Task: estimate the r2SCAN result for monoclinic Ga2HfMoO8 (Cm).
Answer: atomic volume 13 Å^3/atom

Task: estimate the MACE-MPA-0 (machine-learned potential) result for tetragonal CoAg (P4/mmm).
Answer: atomic volume 15 Å^3/atom

Task: estimate the PET-OMat-S (machine-learned potential) result for trigonal VMoN2 (P-3m1).
Answer: atomic volume 9 Å^3/atom

Task: estimate the PBEsol result for tetragonal Ta4N4SeS3 (I4mm).
Answer: atomic volume 13 Å^3/atom

Task: estimate the MACE-MPA-0 (machine-learned potential) result for δ′-LiAl3 (Pm-3m).
Answer: atomic volume 16 Å^3/atom

Q: What does r²SCAN+D3(BJ) give for Mg3ICl5 (P31m)?
A: The atomic volume is 25 Å^3/atom.

Task: estimate the PBEsol result for CsCl-type FeRh.
Answer: atomic volume 13 Å^3/atom
Experiment gives it a volume of 13.41 Å³/atom (diffraction).

Q: What does PBE give for monoclinic Zr2Si2SO7 (Cm)?
A: The atomic volume is 13 Å^3/atom.

Q: What does MACE-MPA-0+D3(BJ) (machine-learned potential) give for monoclinic Cd2Hg6SSeTe6 (Pm)?
A: The atomic volume is 33 Å^3/atom.

Task: estimate the PBEsol result for tetragonal CuZn2ScS4 (I-42m).
Answer: atomic volume 20 Å^3/atom

Q: What does PBEsol+D3(BJ) give for Na6CdCl8 (Fm-3m)?
A: The atomic volume is 22 Å^3/atom.

Task: estimate the MEAM (force field) result for orthorhombic MnFeCo2 (Imm2).
Answer: atomic volume 11 Å^3/atom

Q: What does PET-OMAD-S (machine-learned potential) give for β-Ga2Se3?
A: The atomic volume is 24 Å^3/atom.
In the lab, it shows a volume of 24.56 Å³/atom (diffraction).

Task: estimate the PBE result for monoclinic In3GaSb4 (Cm).
Answer: atomic volume 35 Å^3/atom

Q: What does GFN1-xTB (tight binding) give for zinc-blende SiGe (F-43m)?
A: The atomic volume is 23 Å^3/atom.

Q: What does PBE give for cubic Li4Zn4AsP3 (P-43m)?
A: The atomic volume is 16 Å^3/atom.

Task: estimate the rev-vdW-DF2 result for BiSeBr (Pnma) (remark: doubtful: it relaxed to a cell whose proportions differ from the given one's by over 8%).
Answer: atomic volume 31 Å^3/atom

Q: What does PBE give for monoclinic InGaSc2O6 (Cm)?
A: The atomic volume is 12 Å^3/atom.

Q: What does GFN1-xTB (tight binding) give for B3 AlAs?
A: The atomic volume is 22 Å^3/atom.
Measurements on it find a volume of 22.67 Å³/atom (diffraction).

Task: estimate the PBE result for monoclinic TiTaSiGe (Cm).
Answer: atomic volume 16 Å^3/atom

Q: What does PET-MAD-S 1.6 (machine-learned potential) give for MgZn3S4 (P3m1)?
A: The atomic volume is 20 Å^3/atom.

Task: estimate the PBEsol result for rhombohedral AlBN2 (R3m).
Answer: atomic volume 8 Å^3/atom

Q: What does LDA give for tetragonal Sn2Pb2SeS3 (P4/mmm)?
A: The atomic volume is 24 Å^3/atom.

Q: What does PBE+D3(BJ) give for monoclinic Bi2Sb2S3Te3 (Cm)?
A: The atomic volume is 28 Å^3/atom.